Computed values

We ran r2SCAN on a (10-10)-oriented AlSr surface [P6_3/mmc, no. 194] (7.7 Å film) and found that its work function is 2.76 eV. We ran mBEEF on Ca2Mg2Ag5Au3In4 [Cm] (remark: doubtful: it includes the strain energy of another functional's geometry) and found that its heat of formation is -0.40 eV per atom. We ran HSE06 on the (11-20) surface of LiAuH2 [R-3m] (14.1 Å film) and found that its film thickness measured between the outermost atomic centers is 13.11 Å and its minimum interatomic distance is 1.644 Å. When Ga incorporated on the Co sublattice (GaCo) in CoFe7 [Pmmm, no. 47] (1 in 4) is calculated with PBEsol, the unit cell dimension a is 2.804 Å, the unit-cell edge length b is 3.955 Å, the cell parameter along the c axis is 7.923 Å, the ⟨dNN⟩ (dopant site, 8-fold coordination) is 2.464 Å and the volumetric strain based on volume per atom is 0.643 %. We ran PBEsol on Al4C5Zr2 [C2/m, no. 12] (remark: doubtful: it relaxed to a cell whose proportions differ from the given one's by over 8%) and found that its electronic DOS in a window of about ±0.4 eV centered on the Fermi energy is 0.175 states/eV per atom. We ran r2SCAN on the (101) surface of AuAlS2 [P42/m] (4.2 Å film) and found that its calculated energy band gap is 1.98 eV. When a (001)-oriented Pd2Ti surface [I4/mmm, no. 139] (17.2 Å film) is calculated with PBEsol, the electronic DOS in a window of about ±0.2 eV centered on the Fermi energy is 0.855 states/eV per atom. When Te incorporated on the Sb sublattice (TeSb) (10-fold site) in AuKRbSb [Amm2, no. 38] (1 in 8) is calculated with r2SCAN, the substitution energy is -0.06 eV. We ran HISS on Se substituting for N (site 2 of 2) in orthorhombic MgSiN2 [Pna21] (12.5% Se) and found that its calculated maximum gap around the Fermi energy is 2.217 eV, its calculated HOMO-LUMO gap is 1.799 eV, its total spin magnetic moment of the cell is 1 μB and its largest single-site spin moment (m_max) is 0.082 μB. In experiments on undoped MgSiN2 (wurtzite-type superstructure, orthorhombic, Pna21), the band gap is 5.6 eV (powder, X-ray absorption and emission spectroscopy). When Nb incorporated on the Ti sublattice (NbTi) in NiPtTiZn [I-4m2, no. 119] (1 in 8) is calculated with MACE-MPA-0 (machine-learned potential), the substitution energy is 0.96 eV. When a (110)-oriented Ga2SSi surface [I-42d, no. 122] (9.8 Å film) is calculated with r2SCAN+D3(BJ)-ATM, the calculated energy band gap is 1.10 eV. We ran r2SCAN on a neutral Te vacancy (site 2 of 4) in Cd2Hg5Te7 [I-4m2] (28-atom cell) and found that its mean outward relaxation of the nearest neighbours around the defect is -0.204 Å and its largest displacement magnitude among host-lattice atoms is 2.037 Å.